PBE+D3(BJ) gives tetradymite-type Sb2SeTe2 in R-3m (-0.8% equibiaxial strain in (0001)) a lowest zone-centre optic mode frequency (negative when imaginary) of 49.54 cm⁻¹.
DFT-LDA gives PtS2 in P-3m1 (+1.6% equibiaxial strain in (0001)) a lowest zone-centre optic mode frequency (negative when imaginary) of 287.5 cm⁻¹.
GFN1-xTB (tight binding) gives Si2CGe in P3m1 (uniaxially strained by -3.6% along [0001], zero transverse strain) a lowest zone-centre optic mode frequency (negative when imaginary) of 84.00 cm⁻¹.
PET-OMat-S (machine-learned potential) predicts that Pd4Au3Ag2Cd3 in P-3m1 has a lowest zone-centre optic mode frequency (negative when imaginary) of 35.79 cm⁻¹.
PBE+D3(BJ) gives Zr2N2ClBr in Pmm2 (+0.8% equibiaxial strain in (001)) a lowest zone-centre optic mode frequency (negative when imaginary) of 56.81 cm⁻¹ and an average high-frequency dielectric constant of 5.670.
GGA-PBEsol gives 2H-GaP (-1% uniaxial strain parallel to [11-20]) a lowest zone-centre optic mode frequency (negative when imaginary) of 73.20 cm⁻¹, an average high-frequency dielectric constant of 10.34 and a n_avg (long-wavelength limit, mean over directions) of 3.216. In experiments on unstrained GaP (F-43m), the electronic permittivity is 9.11 and the refractive index is 3.45 (at 560 nm).
GGA-PBE predicts that ZnSiN2 in R3m (at the lattice parameters of ZnGeN2) has a lowest zone-centre optic mode frequency (negative when imaginary) of 168.2 cm⁻¹.
r²SCAN gives hexagonal close-packed La a lowest zone-centre optic mode frequency (negative when imaginary) of 31.86 cm⁻¹.
PET-OMat-S (machine-learned potential) predicts that Sn3Se2Te in P-3m1 has a lowest zone-centre optic mode frequency (negative when imaginary) of -35.28 cm⁻¹.
PET-OMat-S (machine-learned potential) predicts that La3Pt in P63/mmc has a lowest zone-centre optic mode frequency (negative when imaginary) of -67.41 cm⁻¹.
GFN1-xTB (tight binding) predicts that Ge3Si in P3m1 has a lowest zone-centre optic mode frequency (negative when imaginary) of 45.04 cm⁻¹.
GGA-PBEsol predicts that K2ClBr in C2/m (+2.25% [100]/[010] shear strain) has a lowest zone-centre optic mode frequency (negative when imaginary) of 59.23 cm⁻¹, an average high-frequency dielectric constant of 2.506 and a n_avg (long-wavelength limit, mean over directions) of 1.583.
PET-OMat-S+D3(BJ) (machine-learned potential) predicts that CdHgTe2 in P3m1 (biaxially strained by +2% in the (0001) plane, cell otherwise fixed) has a lowest zone-centre optic mode frequency (negative when imaginary) of 23.78 cm⁻¹.
DFT-LDA predicts that CuSe in P4/nmm (+1.6% equibiaxial strain in (001)) has a lowest zone-centre optic mode frequency (negative when imaginary) of 98.87 cm⁻¹.
GGA-PBEsol predicts that Sr2LaRuO6 in R-3 (remark: not the ground state) has a lowest zone-centre optic mode frequency (negative when imaginary) of 103.0 cm⁻¹.
GGA-PBEsol gives Mg4H7F in Amm2 (-1% uniaxial strain parallel to [010]) a lowest zone-centre optic mode frequency (negative when imaginary) of 123.9 cm⁻¹, an average high-frequency dielectric constant of 3.660 and a n_avg (long-wavelength limit, mean over directions) of 1.913.
GGA-PBE predicts that CrSi2 in P6422 (at 4.5 GPa) has a lowest zone-centre optic mode frequency (negative when imaginary) of 205.1 cm⁻¹.
DFT-LDA gives YSc2InN4 in I-4m2 a lowest zone-centre optic mode frequency (negative when imaginary) of 138.0 cm⁻¹.
GGA-PBEsol predicts that Mg2TiHfO6 in R3 has a lowest zone-centre optic mode frequency (negative when imaginary) of 168.4 cm⁻¹, an average high-frequency dielectric constant of 4.362, a n_avg (long-wavelength limit, mean over directions) of 2.089 and a double refraction (n_e − n_o) of -0.211.
SevenNet-l3i5 (machine-learned potential) gives Al3NiN in Pm-3m a lowest zone-centre optic mode frequency (negative when imaginary) of 83.14 cm⁻¹.
GGA-PBEsol gives fluorite-type LuH2 in Fm-3m (+0.5% equibiaxial strain in (111)) a lowest zone-centre optic mode frequency (negative when imaginary) of 985.3 cm⁻¹.
r2SCAN+rVV10 gives half-Heusler YNiBi (-1.5% equibiaxial strain in (001)) a lowest zone-centre optic mode frequency (negative when imaginary) of 150.6 cm⁻¹.
GGA-PBE predicts that ScMo2Cr in P2/m has a lowest zone-centre optic mode frequency (negative when imaginary) of 143.6 cm⁻¹.
GGA-PBEsol gives cubic PbTiO3 in Pm-3m a lowest zone-centre optic mode frequency (negative when imaginary) of -151.7 cm⁻¹.